First-principles data

GaIn9Pb2 (P4/mmm, tetragonal)
functional: PET-OMat-S (machine-learned potential)
remark: doubtful: it relaxed to a cell whose proportions differ from the given one's by over 8%; without LO-TO splitting
highest optical phonon frequency at Γ: 101 cm^-1

AuCuO (P21/m, monoclinic)
functional: WC
remark: doubtful: it includes the strain energy of another functional's geometry
E_f: -0.10 eV atom⁻¹

Bi2Ge2Te5 (P1, triclinic), ordered, space group P1, 44% unlike pairs
functional: PBEsol
E_f: -0.12 eV atom⁻¹
measured: Bi2Ge2Te5 (P-3m1): formation enthalpy = -210 kJ/mol (powder, 298 K, EMF of concentration cells)

Mg2Sn2P3Sb (C2)
functional: MACE-MPA-0 (machine-learned potential)
remark: without LO-TO splitting
highest optical phonon frequency at Γ: 335 cm^-1

Cs3O2S2Ta (Imm2, orthorhombic)
functional: HSE06+BSE
binding energy E_bind of the lowest momentum-direct exciton: 1.370 eV
lowest bright exciton energy: 2.872 eV
index of refraction n at a wavelength of 589 nm accounting for electron-hole attraction: 1.908

Cd3Se5Sn3Te (P4mm, tetragonal), keeping the Sn3Ge3Se5Te lattice
functional: PBEsol
DOS within ~0.4 eV of EF: 0.198 states/eV per atom

FePt5 (Cmmm, orthorhombic)
functional: EAM (force field)
B0: 282 GPa

Ti4Pd3Au (Pm)
functional: r²SCAN+D3(BJ)-ATM
magnetic moment: 0.31 Bohr magnetons per atom

ZrTiPd2 (P4/mmm), -1.5% biaxial strain in the (001) plane
functional: LAK
calculated band gap Eg: 0.00 eV

O6Sr2TiZr (P4/mmm, tetragonal), keeping the Ba2ZrTiO6 lattice
functional: evGW0@PBEsol
onset energy of strong light absorption (abs. coeff. 10/μm): 5.141 eV
reflectance (589 nm): 11.93 %
refractive index at a wavelength of 589 nm: 2.055
extinction coefficient κ (λ = 589 nm): 0.000
refractive index at a wavelength of 193 nm: 1.970
extinction coefficient κ (λ = 193 nm): 1.069

Al3Cu3MoNb (Pmm2, orthorhombic), ε_[001] = -1.2%, uniaxial
functional: HSE06
calculated band gap Eg: 0.00 eV

Al2Ir (Fm-3m, cubic)
functional: HSE06
E_f: -0.81 eV atom⁻¹